Calculated properties

Compound, Space group, System, Theory, Remark, Work function [eV], lab value
PbGeSi4, P3m1, "(11-20) surface, 6.1 Å film", DFT-PBE, -, 4.5, -
tetragonal CoCuAl₂ (1 1 0), "P4/mmm, no. 123", 10.2 Å thick film, DFT (LDA), doubtful, 4.8, -
zinc-blende TaC (1 1 0), -, 3.4 Å thick film, r²SCAN+SOC, -, 4.4, TaC (Fm-3m): work function = 4.38 eV
tetragonal RuCuAl₄ (1 0 0), "P4/nmm, no. 129", 8.3 Å thick film, DFT-PBE, -, 4.1, -
tetragonal NbRu₂Al (1 1 0), "P4/mmm, no. 123", 8.7 Å thick film, DFT-PBEsol, -, 4.4, -
PtSi, -, "(010) film, about 7 Å thick, with Ti for the outermost Pt", DFT-PBE, -, 4.0, -
MgZnAsCl, P3m1, "sheet, 2 layers", PBE+D3(BJ), doubtful, 2.6, -
Cu (1 1 0), -, 5.0 Å thick film, DFT-PBE, -, 4.5, "work function = 4.7 eV (fcc, (110) face)"
L10 NiFe, P4/mmm, "(110) surface, 8.7 Å film", DFT-PBEsol, -, 4.7, -
WMoTe4, Pmn21, "sheet, 2 layers", r²SCAN+rVV10, -, 4.7, -
orthorhombic PtNiAl₂ (1 1 0), "Pmmm, no. 47", 10.6 Å thick film, DFT-r2SCAN, -, 4.9, -
orthorhombic BaCaSi₄ (1 1 0), "C222₁, no. 20", 19.5 Å thick film, DFT-PBEsol, -, 2.7, -
rhombohedral AgAuSSe (11-20), "R3m, no. 160", 6.0 Å thick film, DFT-PBEsol, -, 5.3, -
hcp Mn, P63/mmc, "(0001) surface, 16.1 Å film", DFT-PBEsol, doubtful, 5.1, "Mn (α, I-43m): work function = 3.83 eV"
Ru2CoSn, Fm-3m, "(110) surface, 4.3 Å film", DFT-r2SCAN, doubtful, 4.6, -
orthorhombic TiWAl₄ (0 1 0), "Amm2, no. 38", 5.7 Å thick film, DFT-PBEsol, -, 4.4, -
orthorhombic HfNiSi₂ (1 0 0), "Pmn2₁, no. 31", 5.7 Å thick film, DFT-r2SCAN, -, 4.3, -
MnCoPtNi, -, "thin (110)-oriented layer, ~8 Å thick, indexed on the ordered crystal's axes, outermost Mn replaced by W", DFT-PBEsol, -, 5.3, -
TaN, -, "thin (11-20)-oriented layer, t ≈ 7 Å, outermost Ta atoms replaced with V", DFT-PBEsol, -, 4.1, -
Ta₃Br₄Cl₄, -, ultrathin sheet, DFT-PBEsol, doubtful, 4.1, -
hexagonal TaSi₂ (0001), -, 6.6 Å thick film, DFT-PBEsol, -, 4.3, TaSi2 (P6422): work function = 4.75 eV
monoclinic ZrTiSe₃Te, "Pm, no. 6", "ultrathin sheet, 1 monolayer", PBE+D3(BJ), doubtful, 5.0, -
rhombohedral Fe₃Ni₂ (0001), "R-3m, no. 166", 12.3 Å thick film, DFT-PBE, -, 3.8, -
FeB-type TiSi (0 1 0), -, 9.1 Å thick film, DFT-PBEsol, -, 4.0, -
NbWS2Se2, Cm, "sheet, 1 layer", PBE+D3(BJ), doubtful, 5.3, -
orthorhombic CuSn₄ (1 1 0), "Ccce, no. 68", 5.6 Å thick film, DFT-PBEsol, -, 4.3, -
monoclinic Ti₃TaNi₂Al₆ (1 0 0), "P2/m, no. 10", 6.7 Å thick film, DFT-PBEsol, -, 4.8, -
As, -, "thin (11-20)-oriented layer, ~10 Å thick", r²SCAN+rVV10, -, 5.0, -
monoclinic CuFeI₄, "P2/m, no. 10", "ultrathin sheet, 2-layer", rev-vdW-DF2, -, 5.5, -
orthorhombic YAlSi (1 1 0), "Cmcm, no. 63", 11.2 Å thick film, DFT (LDA), -, 4.2, -
rhombohedral GaBSb₂ (11-20), "R3m, no. 160", 6.0 Å thick film, DFT-PBEsol, -, 4.1, -
orthorhombic W₂MoSi₆ (0 0 1), "C222, no. 21", 13.3 Å thick film, DFT-PBE, -, 4.3, -